When CaCO3 (R-3c) is measured, the shear modulus is 30.6 GPa (calcite), the Young's modulus is 84 GPa (calcite, polycrystal, quasi-isotropic average), the Poisson's ratio is 0.316 (calcite, 298 K, Hill average of single-crystal stiffnesses, ultrasonic pulse), the C11 is 149.4 GPa (calcite), the C12 is 54.2 GPa (calcite, single crystal) and the C13 is 54.64 GPa (calcite, single crystal, 300 K). calcite calcium carbonate in R-3c, no. 167 was studied in PBE0, where its isotropic shear modulus equals 34.1 GPa, its E (polycrystalline average) equals 89.5 GPa, its isotropic Poisson ratio ν equals 0.311, its C11 equals 155 GPa, its C12 equals 61.0 GPa and its C13 equals 55.7 GPa.
As measured, YbAs (Fm-3m) has a C11 of 250.5 GPa (NaCl structure, single crystal, Brillouin scattering) and a C12 of 147.8 GPa (NaCl structure, single crystal, Brillouin scattering). Within optB88-vdW, rock salt ytterbium arsenide is found to have an isotropic shear modulus of 31.5 GPa, an E (polycrystalline average) of 80.7 GPa, an isotropic Poisson ratio ν of 0.282, a C11 of 152 GPa, a C12 of 16.3 GPa and a C13 of 16.3 GPa.
Experiment gives Ca2MgSi2O7 (P-421m) a C11 of 175 GPa (295 K, piezoelectric resonance) and a C13 of 66 GPa (295 K, piezoelectric resonance). Within HSEsol, melilite-type dicalcium magnesium disilicate is found to have an isotropic shear modulus of 38.5 GPa, an E (polycrystalline average) of 102 GPa, an isotropic Poisson ratio ν of 0.326, a C11 of 157 GPa, a C12 of 94.2 GPa and a C13 of 55.1 GPa.
AgAuTe4 in P2/c was studied in RPBE, where its isotropic shear modulus equals 11.8 GPa, its E (polycrystalline average) equals 28.6 GPa, its isotropic Poisson ratio ν equals 0.217, its C11 equals 41.3 GPa, its C12 equals 10.3 GPa and its C13 equals 13.5 GPa.
gillespite (BaFeSi4O10) was studied in BLYP, where its isotropic shear modulus equals 27.3 GPa, its E (polycrystalline average) equals 73.5 GPa, its isotropic Poisson ratio ν equals 0.344, its C11 equals 162 GPa, its C12 equals 70.8 GPa and its C13 equals 48.4 GPa.
When AgGaSe2 (I-42d) is measured, the C11 is 80.1 GPa (inelastic neutron scattering), the C12 is 51.6 GPa (inelastic neutron scattering) and the C13 is 52.6 GPa (inelastic neutron scattering). chalcopyrite silver gallium selenide was studied in B3LYP, where its isotropic shear modulus equals 19.7 GPa, its E (polycrystalline average) equals 52.0 GPa, its isotropic Poisson ratio ν equals 0.317, its C11 equals 66.8 GPa, its C12 equals 38.1 GPa and its C13 equals 39.2 GPa.
hexavanadium tridecaoxide (V6O13) in C2/m, no. 12 was studied in r²SCANh, where its isotropic shear modulus equals 76.4 GPa, its E (polycrystalline average) equals 201 GPa, its isotropic Poisson ratio ν equals 0.316, its C11 equals 317 GPa, its C12 equals 147 GPa and its C13 equals 96.6 GPa.
Within RPBE, orthorhombic CuFe2S3 is found to have an isotropic shear modulus of 22.9 GPa, an E (polycrystalline average) of 60.6 GPa, an isotropic Poisson ratio ν of 0.323, a C11 of 97.5 GPa, a C12 of 38.5 GPa and a C13 of 37.7 GPa.